Simulation summary

Formula; Symmetry; System; Functional; Remark; Result; measured
TaAl2 intermetallic; Fm-3m; -; AM05; -; ΔH_f 0.68 eV atom⁻¹; -
SrCrFeO4 (strontium chromium iron oxide); Cmc21; -; PBE+U; -; atomic volume 14.8 A^3/atom; -
MgCd2ZnO4 (magnesium cadmium zinc oxide); P3m1; -; HSE06@PBE; -; theoretical E_g 1.80 eV; -
Sn3Si7 (tin silicide); R3m; -1% biaxial strain parallel to (0001); PBEsol; -; atomic volume 23.6 A^3/atom; -
O8SiTi3; C2/m; +1% biaxial strain parallel to (001); GFN1-xTB (tight binding); -; atomic volume 9.0 A^3/atom; -
GaAl5 intermetallic; C2/m; -; PBEsol; -; atomic volume 16.3 A^3/atom; -
Ge3Mg2O8; P63mc; -; rigid-ion Morse (force field); -; bulk modulus B 168 GPa; -
Hf3SnO8 (hafnium tin oxide); I-42m; -; GLLB-SC; -; m_h* (harmonic average over directions) 1.893 m0; -
ZrMoN2 (zirconium molybdenum nitride); R-3m; -; RPBE; -; D(E) averaged from about 0.2 eV below to about 0.2 eV above E_F 0.536 states/eV per atom; -
ZrCr2MoN4 (zirconium chromium molybdenum nitride); P3m1; P3m1-type order, 12% pairs of dissimilar atoms; LDA; not the ground state; atomic volume 9.2 A^3/atom; -
cubic CaO3Ti; Pm-3m; -; GW (G0W0@PBE); -; theoretical E_g^dir 3.893 eV; CaO3Ti (orthorhombic perovskite, Pnma): smallest direct gap 3.5 eV (Gamma-Gamma, approximate)
Cs2AuScCl6; P-3m1; -; PBE; -; atomic volume 31.2 A^3/atom; -
W5S6Se4; Cm; -; LDA; doubtful; electron band mass 0.57 m0; -
Ti3VO8 (titanium vanadium oxide); P-4m2; uniaxial [001] strain of +1.6%, laterally clamped; PBE; doubtful; "D(E) averaged from about 0.4 eV below to about 0.4 eV above E_F 0.244 states/eV per atom; spin polarization ratio near the Fermi energy 89.74 %"; -
Mn3CdZn2; Cmmm; -; r2SCAN; doubtful; atomic volume 15.6 A^3/atom; -
PtPb4 intermetallic; P4/nbm; -1.5% biaxial strain parallel to (100); PBEsol; -; atomic volume 26.1 A^3/atom; unstrained PtPb4 (P4/nbm): volume 26.55 Å³/atom (diffraction)
Zr2NbWC4 (zirconium niobium tungsten carbide); C2/m; uniaxial [100] strain of +2.4%, laterally clamped; r2SCAN; -; "mean distance to the closest neighbouring atom 2.256 Å; distance from zirconium to the closest atom in its first coordination shell 2.328 Å; longest center-to-vertex distance in the Zr coordination polyhedron 2.355 Å"; -
NaCl-type BiY; -; -; RPBE; -; atomic volume 32.5 A^3/atom; -
β-tridymite O2Si; -; -0.8% biaxial strain parallel to (10-10); GLLB-SC; -; electron band mass 0.62 m0; O2Si (amorphous): electron mass 0.5 m_e (film, tunnelling effective mass, thermally grown thin oxide, Fowler-Nordheim tunnelling)
CO8Si2Sn; C2; -; MACE-MPA-0+D3(BJ) (machine-learned potential); -; "shear modulus (VRH average) 32.25 GPa; VRH Young's modulus 78.75 GPa; Poisson's ratio from the Hill-averaged bulk and shear moduli 0.221; polycrystalline longitudinal elastic wave velocity v_l 4.966 km s⁻¹; isotropic aggregate V_S 2.973 km s⁻¹; Θ_D (elastic) 428.5 K"; -
TaTi3Ge4Si4; C2; -; r2SCAN; -; average distance from the Ta site to its 10 nearest neighbors 2.740 Å; -
Pd4GeSi; P-6m2; -; r2SCAN; -; ΔH_f -0.42 eV atom⁻¹; -
LiVF3 (lithium vanadium fluoride); R-3; -; PBE; -; largest single-site spin moment (m_max) 2.924 μB; -
B2 CoFe; Pm-3m; -; PBE; without LO-TO splitting; top zone-centre optical mode 240 1/cm; -
Mo2SSe3; Pmn21; -; r2SCAN+D3(BJ); doubtful; electron band mass 0.60 m0; -
C3Nb3SiTa; P3m1; at the lattice parameters of Nb3VC3Si; PBEsol; -; D(E) averaged from about 0.4 eV below to about 0.4 eV above E_F 0.422 states/eV per atom; -
Co3In2S2; R-3m; -; PBEsol; -; D(E) averaged from about 0.2 eV below to about 0.2 eV above E_F 0.718 states/eV per atom; -
Hf2VN3; Immm; spins alternating (001) planes; r2SCAN; -; magnetization M 0.00 μB per atom; -
Sr3HfTi2O9 (strontium hafnium titanium oxide); Cmmm; +1% biaxial strain parallel to (001); MACE-MPA-0 (machine-learned potential); -; atomic volume 13.1 A^3/atom; -
Ge2S2SeTe; P3m1; -; LDA; -; D(E) averaged from about 0.2 eV below to about 0.2 eV above E_F 0.422 states/eV per atom; -
Ag5CuSn2 intermetallic; Pmm2; +2.25% [010]/[100] shear strain; PBE; -; "D(E) averaged from about 0.2 eV below to about 0.2 eV above E_F 0.289 states/eV per atom; strain-induced change in total energy 0.776 meV atom⁻¹; shear stress τ 0.592 GPa"; -
GaSb (gallium antimonide); F-43m; at the lattice parameters of InSb; revPBE; without LO-TO splitting; top zone-centre optical mode 155 1/cm; unstrained GaSb (zinc blende, F-43m): highest zone-centre phonon 225.6 cm⁻¹ (Raman scattering)